| Crystal | Symmetry | Functional | Remark | Heat of formation [eV per atom] | expt. |
|---|---|---|---|---|---|
| SnSeTe | P-3m1, no. 164 | rVV10 | - | -0.1 | - |
| Pb4HgSnS6 (lead mercury tin sulfide) | P-3m1, no. 164 | PBE | - | -0.4 | - |
| HfNbO4 | P21/c | PBE | - | -3.0 | - |
| Ti4AlInN2 (titanium aluminum indium nitride) | P-6m2, no. 187 | PET-OMAD-S (machine-learned potential) | - | -1.3 | - |
| Cd2Hg2S3Se | P3m1, no. 156 | PET-OMat-S (machine-learned potential) | - | -0.4 | - |
| CuAlW2O8 (copper aluminum tungsten oxide) | P2, no. 3 | PBEsol | - | -2.1 | - |
| BaAl2ZrO6 (barium aluminum zirconium oxide) | R32, no. 155 | PBE | doubtful: it includes the strain energy of another functional's geometry | -2.9 | - |
| AsI3 | R-3, no. 148 | PBE+D3(BJ) | - | -0.5 | formation enthalpy = -58.2 kJ/mol (D0_5, trigonal, 298 K) |
| cubic antiperovskite SnSr3O | - | optB88-vdW | - | -1.8 | - |
| K2PdBr4 | P4/mmm | PET-MAD-S 1.6 (machine-learned potential) | - | -1.5 | formation enthalpy = -908.8 kJ/mol |
| V2Nb3Ta2C7 (vanadium niobium tantalum carbide) | R3m, no. 160 | r²SCAN | - | -0.6 | - |
| Sn4SSe7 | Pm, no. 6 | PBE | doubtful: it includes the strain energy of another functional's geometry | -0.2 | - |
| Fe2Re intermetallic | P6_3/mmc, no. 194 | r²SCAN | doubtful: it includes the strain energy of another functional's geometry | 0.2 | - |
| Zn3MgSSe2Te | Pm, no. 6 | rSCAN | doubtful: it includes the strain energy of another functional's geometry | -0.9 | - |
| HfZr3O8 (hafnium zirconium oxide) | P-4m2, no. 115 | PBEsol | doubtful: it includes the strain energy of another functional's geometry | -3.6 | - |
| Cs3Bi intermetallic | P6_3/mmc, no. 194 | PBE | - | -0.4 | - |
| InGa3O6 | Cm | PBEsol+D3(BJ) | - | -1.9 | - |
| TiMoH (titanium molybdenum hydride) | Cm, no. 8 | revPBE | - | -0.1 | - |
| HfVN2 (hafnium vanadium nitride) | P-6m2, no. 187 | PBE | - | -1.2 | - |
| TiNbCo3Al3 intermetallic | R-3m, no. 166 | LDA | doubtful: it includes the strain energy of another functional's geometry | -0.3 | - |
| LiCu7O4 | C2/m | MACE-MPA-0 (machine-learned potential) | - | -0.7 | - |
| W2MoCrN4 (tungsten molybdenum chromium nitride) | P-3m1, no. 164 | r²SCAN | doubtful: it includes the strain energy of another functional's geometry | -0.5 | - |
| Zr2S2SeTe | P3m1 | r²SCAN+rVV10 | doubtful: it includes the strain energy of another functional's geometry | -1.6 | - |
| Ba3ZrSn2O9 | P4/mmm | MACE-MPA-0 (machine-learned potential) | - | -2.7 | - |
| PbSi2C3 | P3m1, no. 156 | MACE-MPA-0 (machine-learned potential) | - | 0.5 | - |
| PbSe | P63/mmc | PBE | - | -0.5 | PbSe (Fm-3m): formation enthalpy = -99.26 kJ/mol (powder, oxide-melt solution calorimetry) |
| Si2CO6 | C222, no. 21 | LDA | - | -2.3 | - |
| GeSi2 | Cm, no. 8 | LDA | - | 0.0 | - |
| Ni2Ag3Al3 intermetallic | P4mm, no. 99 | MACE-MPA-0 (machine-learned potential) | - | -0.1 | - |
| SnBaCs2Br2Cl4 | I4/mmm, no. 139 | r²SCAN | - | -2.0 | - |
| GeBiSbSe4 | I-4m2, no. 119 | optB88-vdW | - | -0.2 | - |
| Sr2ZrNbO6 (strontium zirconium niobium oxide) | P4/mmm, no. 123 | LAK | doubtful: it includes the strain energy of another functional's geometry | -3.3 | - |